DFT results

LDA predicts that HfZr2 (space group P6/mmm) has a formation energy of -0.04 eV/atom.

HSE06 predicts that ditantalum silicide (space group I4/mcm) (+2.4% uniaxial strain along [100], other dimensions held) has a density of states within about 0.2 eV of the Fermi level of 0.381 states/eV per atom, an energy relative to the unstrained cell of 9.541 meV/atom and a uniaxial stress, positive in tension of 7.993 GPa.

PBEsol predicts that CaCuSi2 (space group P6_3/mmc) (remark: doubtful: the k-mesh, or the interpolation on it, may be too coarse) has a density of states within about 0.2 eV of the Fermi level of 0.301 states/eV per atom.

r²SCAN+rVV10 gives Ge2P2Te5 (space group P-3m1) (remark: without LO-TO splitting) a highest zone-center phonon frequency of 272 cm-1.

TPSS gives Co2Pt2IrAl (space group P4mm) a net magnetic moment of 0.64 μB/atom.

PET-OMAD-S (machine-learned potential) gives La3YS6 (space group P3m1) (-0.5% biaxial strain in the (11-20) plane) a volume of 25.1 Å³/atom.

PET-OMat-S (machine-learned potential) predicts that ordered Zr0.5Ti1.5Pd (space group Amm2) has a shear modulus (Hill average) of 43.60 GPa, a Young's modulus (Hill average) of 117.3 GPa, a highest zone-centre vibration of the computed cell of 280.6 cm⁻¹, an energy of mixing from Zr2Pd and Ti2Pd in the I4/mmm structure of 21.52 meV/atom, a Poisson's ratio (Hill average) of 0.346 and a longitudinal speed of sound in a polycrystal of 5.072 km/s.

r²SCAN+D3(BJ) gives HfS3 (space group P21/m) (+3% uniaxial strain along [010]) a volume of 20.7 Å³/atom.

PBEsol predicts that F4LaTl (space group P4/mmm) (remark: without LO-TO splitting) has a highest zone-center phonon frequency of 367 cm-1.

LDA predicts that Cl2O2Pb2Zn (space group C2/m) has a volume of 18.7 Å³/atom.

MACE-MPA-0 (machine-learned potential) gives NbNi8 (space group I4/mmm) a lowest optical phonon at the zone centre (negative if imaginary) of 141.1 cm⁻¹.

HSE06 predicts that B4PAs2Sb (space group R3m) (+0.5% biaxial strain in the (11-20) plane) has a calculated smallest direct gap of 2.435 eV, an energy relative to the unstrained cell of 0.787 meV/atom and a mean in-plane stress, positive in tension of 1.771 GPa.

HSE06 predicts that SrMgCu2As2 (space group P-3m1) has a mean electron effective mass of 0.41 m_e.

MACE-MPA-0 (machine-learned potential) predicts that AsGa3InNP2 (space group Pmm2) (-3% biaxial strain in the (001) plane) has an energy relative to the unstrained cell of 11.47 meV/atom and a mean in-plane stress, positive in tension of -3.079 GPa.

r2SCAN gives C7Mo2Si2Ti3 (space group R3m) (-2.25% biaxial strain in the (0001) plane) a volume of 11.9 Å³/atom.

PBEsol predicts that BeLiP (space group P4/nmm) (+1.5% uniaxial strain along [001]) has a mean electron effective mass of 0.32 m_e.

LDA gives As2H2O6Zr (space group P-3m1) a volume of 12.9 Å³/atom.

PBEsol predicts that As2Cd2PSbSi2 (space group C2) (+2% uniaxial strain along [010]) has an energy relative to the unstrained cell of 1.855 meV/atom and a uniaxial stress, positive in tension of 1.246 GPa.

r²SCAN0 predicts that Ca6GeO2Si (space group Imm2) has a volume of 20.7 Å³/atom.

PBEsol predicts that InSe3Y (space group R3c) has a volume of 26.9 Å³/atom.

MS0 gives rock-salt CaO (space group Fm-3m) (-2% biaxial strain in the (111) plane) a volume of 13.7 Å³/atom. In experiments on unstrained CaO (Fm-3m), the volume is 13.97 Å³/atom (293 K, diffraction).

rVV10 predicts that Pt3NbSe2Te6 (space group P3m1) has a volume of 26.1 Å³/atom.

WC predicts that NbTi3Sb2P2 (space group P3m1) (+1.5% uniaxial strain along [0001]) has a density of states within about 0.2 eV of the Fermi level of 0.445 states/eV per atom.

r2SCAN gives Sc3InGa2N6 (space group P3m1) a volume of 10.9 Å³/atom.

EDIP (force field) predicts that 2H-SiC (space group P63mc) (+1.6% uniaxial strain along [1-100], other dimensions held) has an energy relative to the unstrained cell of 3.555 meV/atom and a uniaxial stress, positive in tension of 6.814 GPa.

HISS gives BrCl5LuNa3 (space group P1) a calculated smallest direct gap of 6.853 eV, a hole mass (harmonic mean over directions) of 2.418 m_e, a shear modulus (Hill average) of 10.10 GPa, a Young's modulus (Hill average) of 26.18 GPa, a Poisson's ratio (Hill average) of 0.295 and a longitudinal speed of sound in a polycrystal of 3.364 km/s.

optPBE-vdW gives CoRe2Sn3 (space group Cmmm) a volume of 19.8 Å³/atom.

HSE06 gives HNaRb2Te (space group P4/mmm) a volume of 31.7 Å³/atom.

r²SCAN+D3(BJ) gives AlBAs2 (space group P-4m2) (-0.75% biaxial strain in the (001) plane) a volume of 17.6 Å³/atom.

PBEsol gives Au2Mn (space group I4/mmm) a volume of 16.0 Å³/atom.

PBEsol predicts that MgZnO2 (space group P-4m2) has a formation energy of -2.09 eV/atom.

PET-OMat-S+D3(BJ) (machine-learned potential) predicts that fluorite-type strontium chloride (+1.2% biaxial strain in the (111) plane) has a volume of 28.4 Å³/atom. When unstrained SrCl2 (Fm-3m) is measured, the volume is 28.23 Å³/atom (diffraction).